Simulation summary

At the r2SCAN+U level, F6 Mo1 Na1 [No. 12] shows a volume per atom of 16.5 Å3/atom. In experiments on F6 Mo1 Na1 (Fm-3m), the volume is 17.19 Å³/atom (diffraction).